Simulation summary

| Formula | Space group | System | Theory | Remark | Result | observed |
|---|---|---|---|---|---|---|
| CuHP$_2$O$_6$ | R32 | - | PBEsol+D3(BJ) | doubtful | density of states within about 0.2 eV of the Fermi level 0.093 states/eV per atom | - |
| AuSbO$_2$ | R-3m | - | DFT (PBE) | doubtful | density of states within about 0.2 eV of the Fermi level 0.060 states/eV per atom | - |
| TaVO5 | Pm | at 6 GPa | DFT (LDA) | - | mean electron mass 1.09 m_e | - |
| Ca-Pt-Al compound CaPt$_2$Al$_9$ | P6/mmm | (0001) plane strained biaxially by -2% | MACE-MPA-0 (machine-learned potential) | - | energy relative to the unstrained cell 7.691 meV/atom; mean in-plane stress, positive in tension -3.472 GPa | - |
| rock-salt PbSe | Fm-3m | - | LAK | - | volume 31.3 Å³/atom | volume = 28.71 Å³/atom (diffraction) |
| palladium nickel silicide (PdNi$_3$Si$_4$) | R3 | - | MACE-MPA-0 (machine-learned potential) | - | lowest optical phonon at the zone centre (negative if imaginary) 110.7 cm⁻¹ | - |
| Al$_3$In$_2$P$_2$As$_3$ | R3m | - | DFT (r2SCAN) | without LO-TO splitting | top optical phonon 434 cm-1 | - |
| lithium sodium copper sulfide (LiNa$_2$CuS$_2$) | P-6m2 | - | PET-OMat-S (machine-learned potential) | - | volume 18.1 Å³/atom | - |
| bismuth iron sulfide (BiFeS$_3$) | R3m | under 4 GPa pressure | DFT (PBEsol) | - | volume 17.9 Å³/atom | - |
| rock salt magnesium selenide | Fm-3m | - | HSE06@PBE | - | calculated band gap 2.71 eV | MgSe (zinc blende, F-43m): band gap = 4.05 eV (300 K) |
| tungsten molybdenum nitride (W$_6$MoN$_7$) | P-6m2 | (11-20) plane strained biaxially by +3% | DFT (PBEsol) | - | strain normal to the (11-20) plane -1.789 % | - |
| Ag-Co-Ni compound AgCo$_2$Ni | P4mm | - | revTPSS | - | net moment 1.02 μB/atom | - |